Computed values

[HSE06] IrSi2 (Cmce, No. 64): frequency of the lowest Γ-point optical mode (negative values denote imaginary frequencies) = 105.4 cm⁻¹
[PBEsol] hexagonal MnCoGe (P6_3/mmc, No. 194), +3% uniaxial strain parallel to [11-20] (remark: without LO-TO splitting): highest-frequency Γ mode without LO–TO splitting = 298 cm⁻¹
[r2SCAN] Ta2NbCo6Cu3 (Immm, No. 71): isotropic aggregate V_P = 5.428 km/s, shear sound speed (polycrystalline) = 2.547 km/s, θ_D from elastic constants = 371.2 K
[r2SCAN+D4] beta-gallium(II) sulfide (P6_3/mmc, No. 194), +2.25% uniaxial strain parallel to [0001]: V/N = 21.9 A^3/atom [measured: unstrained GaS (P63/mmc): volume 21.57 Å³/atom (diffraction)]
[MACE-MPA-0+D3(BJ) (machine-learned potential)] K3LuBr6 (C2/m, No. 12): V/N = 35.8 A^3/atom
[PBEsol] MgCu2HfTe4 (I-42m): frequency of the lowest Γ-point optical mode (negative values denote imaginary frequencies) = 38.36 cm⁻¹
[PBEsol] Al3Au2Zn (P4/mmm, No. 123) (remark: without LO-TO splitting): highest-frequency Γ mode without LO–TO splitting = 347 cm⁻¹
[PBEsol] Ta2TiV2N5 (P3m1, No. 156): V/N = 9.6 A^3/atom
[HISS] BaAuO2 (P6_3/mmc, No. 194) (remark: without LO-TO splitting): highest-frequency Γ mode without LO–TO splitting = 731 cm⁻¹
[CAM-B3LYP+SOC] CsAgPo (P4/nmm), +1% biaxial strain in the (001) plane: theoretical E_g^dir = 2.438 eV, elastic strain energy = 0.613 meV atom⁻¹, mean in-plane stress σ_∥ (positive = tensile) = 0.252 GPa
[PBEsol] ZrNbSe4 (I-4m2, No. 119), -1.5% strain along [001], no Poisson relaxation: DOS within ~0.2 eV of E_F = 0.378 states/eV per atom, free-carrier plasma energy averaged over all directions = 3.142 eV, ab-plane unscreened plasma frequency = 3.407 eV, mean ρ_0 × λ over crystal directions = 24.49 10⁻¹⁶ Ω m², ρλ figure of merit for basal-plane transport = 20.98 10⁻¹⁶ Ω m², ρλ along the c-axis = 36.78 10⁻¹⁶ Ω m²
[MACE-MPA-0 (machine-learned potential)] AlHf4N4 (I4/m, No. 87) (remark: without LO-TO splitting): highest-frequency Γ mode without LO–TO splitting = 446 cm⁻¹